Pb₅Ge₃O₁₁ (space group P3)
functional: r²SCAN+D4
calculated Eg^dir: 2.83 eV
measured: band gap 3.2 eV (single crystal, approximate)

rhodium sulfide (Rh₂S₃) (space group Pbcn), on the r2SCAN structure
functional: HSE06 with spin-orbit coupling
calculated Eg^dir: 1.14 eV
measured: band gap 0.8 eV (300 K, thermal activation)

lead copper oxide (PbCu₂O₂) (space group C2/c), on the r2SCAN structure
functional: an optimally tuned hybrid with spin-orbit coupling
calculated Eg^dir: 1.84 eV
measured: band gap 1.7 eV (powder, optical measurement)

Gd(NO3)(OH)2 (space group P21), on the r2SCAN+rVV10 structure
functional: r²SCAN0
calculated Eg^dir: 6.71 eV

wurtzite CdSe (space group P6₃mc)
functional: HSE06+D3
calculated Eg^dir: 1.64 eV
measured: band gap 1.73 eV (wurtzite)

tetragonal CsAuCl₃ perovskite
functional: PBE0
calculated Eg^dir: 2.58 eV

rutile NiF₂
functional: HSE06+D3
remark: D3 may have made this false
calculated Eg^dir: 5.98 eV
measured: band gap 9.0 eV

Cs₃Sb₂I₉ (space group P3̄m1)
functional: PBEsol
calculated Eg^dir: 1.35 eV

wurtzite-derived ZnSiN₂
functional: PBE
calculated Eg^dir: 3.48 eV

sodium zinc tin sulfide (Na₂ZnSn₂S₆) (space group Fdd2), on the r2SCAN+rVV10 structure
functional: evGW0
calculated Eg^dir: 3.63 eV
measured: band gap 2.71 eV (orthorhombic)

gamma-CsPbI3 (space group Pnma), on the r2SCAN+rVV10 structure
functional: LC-ωPBE
calculated Eg^dir: 6.35 eV

RuO2 (space group Pa-3)
functional: HSEsol
calculated Eg^dir: 1.25 eV

beryllonite (NaBePO4) (space group P21/c)
functional: HSE06
calculated Eg^dir: 7.59 eV

chalcopyrite MgSiP₂ (space group I4̄2d), on the r2SCAN structure
functional: LC-ωPBE
calculated Eg^dir: 6.34 eV
measured: band gap 2.03 eV (chalcopyrite)

Bi2Ga4O9 (space group Pbam)
functional: r²SCAN+rVV10
calculated Eg^dir: 3.35 eV
measured: band gap 2.75 eV (powder)

layered LiCoO₂, on the r2SCAN+U structure
functional: HSE06 with spin-orbit coupling
calculated Eg^dir: 4.32 eV

rubidium lead bromide (RbPb₂Br₅) (space group I4/mcm), on the r2SCAN+rVV10 structure
functional: QSGW with the vertex
calculated Eg^dir: 5.53 eV
measured: optical gap 3.47 eV (polarized optical absorption edge)

Pb₄Ga₄GeS₁₂ (space group P4̄2₁c)
functional: r²SCAN0
calculated Eg^dir: 4.20 eV
measured: band gap 2.35 eV (tetragonal, approximate)

neodymium scandium oxide (NdScO₃) (space group Pnma)
functional: HSE06+D3
remark: 4f levels left out
calculated Eg^dir: 6.23 eV
measured: NdScO3 (Pnma): band gap 5.52 eV (film, ellipsometry)

osmium oxide (OsO₄) (space group C2/c)
functional: revPBE+D3
calculated Eg^dir: 3.46 eV

chalcopyrite CdGeAs2 (space group I-42d), on the r2SCAN+rVV10 structure
functional: evGW0
calculated Eg^dir: 0.47 eV
measured: band gap 0.53 eV (chalcopyrite, 298 K)

Tm₂CdS₄ thiospinel, on the r2SCAN structure
functional: G0W0@r²SCAN
remark: 4f levels left out
calculated Eg^dir: 2.80 eV
measured: band gap 2.4 eV (spinel)

rutile CoF₂
functional: r²SCAN
calculated Eg^dir: 1.80 eV

ZnAs2 (space group P21/c), on the r2SCAN structure
functional: G0W0@r²SCAN
calculated Eg^dir: 1.00 eV
measured: band gap 0.9 eV (298 K)